At the r²SCAN level, Cr3Si in Pm-3n shows a lowest optical phonon at the zone centre (negative if imaginary) of 221.6 cm⁻¹.
At the GGA-PBEsol level, rock-salt CsF in Fm-3m shows a hole mass (harmonic mean over directions) of 1.819 m_e.
At the MACE-MPA-0 (machine-learned potential) level, trigonal Nb2C in P-3m1 (under biaxial strain of -0.5% in the (0001) plane) shows a volume of 14.0 Å³ per atom.
At the r²SCAN level, tetragonal TiNbO4 in I-4m2 (+0.8% uniaxial deformation along [110]) shows a volume of 12.4 Å³ per atom.
At the MACE-MPA-0 (machine-learned potential) level, cubic TiTaRu2 in Fm-3m shows a volume of 15.2 Å³ per atom.
Measurements on Pt (Fm-3m) find a volume of 15.09 Å³/atom (diffraction). According to EAM (force field), hcp Pt in P63/mmc (remark: doubtful: it relaxed to a cell whose proportions differ from the given one's by over 8%) has a volume of 15.4 Å³ per atom.
According to GGA-PBEsol, IrNi2Cu2 in R-3m has a formation energy of 0.04 eV per atom.
According to MACE-MPA-0 (machine-learned potential), hexagonal ZrNi6Si6 in P6/mmm has a bulk modulus of 182 GPa.
At the AM05 level, trigonal PbSi5 in P3m1 shows a density of states within about 0.2 eV of the Fermi level of 0.173 states/eV per atom.
In experiments on AgInTe2 (I-42d) at ambient pressure, the highest zone-centre phonon is 168 cm⁻¹ (far-infrared reflectivity). At the GGA-PBE level, tetragonal AgInTe2 in P-4m2 (1.5 GPa) (remark: without LO-TO splitting) shows a highest zone-center phonon of 172 cm⁻¹.
At the GGA-PBEsol level, TaSiCSn in Pmm2 shows a volume of 16.5 Å³ per atom.
At the r²SCAN level, D022 NbPd3 (under biaxial strain of +1.2% in the (100) plane) shows a calculated band gap of 0.00 eV.
At the rVV10 level, trigonal WMoSTe3 in P3m1 (shear strain of +1.2% between the [11-20] and [0001] directions) shows a mean distance to the nearest neighbour of 2.663 Å, a shortest distance from Te to its first shell of neighbours of 2.743 Å and a longest distance from Te to its first shell of neighbours of 2.769 Å.
At the r²SCAN level, tetragonal Sr2HfSnO6 in I4/m shows a calculated smallest direct gap of 4.617 eV.
According to GGA-PBE, orthorhombic Pt2SnSi in Pmc21 has a formation energy of -0.52 eV per atom.
At the MACE-MPA-0 (machine-learned potential) level, orthorhombic HfZrSnSiO8 in Pmmm shows a formation energy of -2.79 eV per atom.
At the HSE06@PBE level, rhombohedral In3AlO6 in R3 (under biaxial strain of +0.8% in the (0001) plane) shows a calculated smallest direct gap of 3.070 eV.
At the GGA-PBEsol level, Mg2SeSO2 in R3m shows a lattice constant a of 3.544 Å, a lattice constant c of 24.77 Å, a density of 3.542 g/cm³ and a mean distance to the nearest neighbour of 1.938 Å.
At the GGA-PBEsol level, a freestanding sheet of SnGe5S3Se3 (remark: doubtful: the k-points may have missed a band edge, or a crossing of bands) shows an electron affinity of 3.40 eV.
As measured, MgO (Fm-3m) has a formation enthalpy of -601.6 kJ/mol (298 K, microcrystal). According to r²SCAN, cubic MgO in F-43m has a formation energy of -2.89 eV per atom.
According to RPBE, hexagonal GaAs in P63/mmc has a density of states at the Fermi level of 0.479 states/eV per atom, a mean Fermi velocity of 7.283 10⁵ m/s and an energy relative to the zinc blende structure of 376.6 meV/atom.
At the GFN1-xTB (tight binding) level, monoclinic GaAlP2 in Cm (-1.2% uniaxial deformation along [010]) shows an energy relative to the unstrained cell of 1.048 meV/atom and a uniaxial stress, positive in tension of -1.284 GPa.
According to revPBE, monoclinic MnMoGe2 in P21 (remark: doubtful: it includes the strain energy of another functional's geometry) has a formation energy of -0.10 eV per atom.
At the optB86b-vdW level, orthorhombic Ge5Si in Imm2 ((001) biaxial strain, ε∥ = +1.5%, ε⊥ = 0) shows an energy relative to the unstrained cell of 4.556 meV/atom and a mean in-plane stress, positive in tension of 2.087 GPa.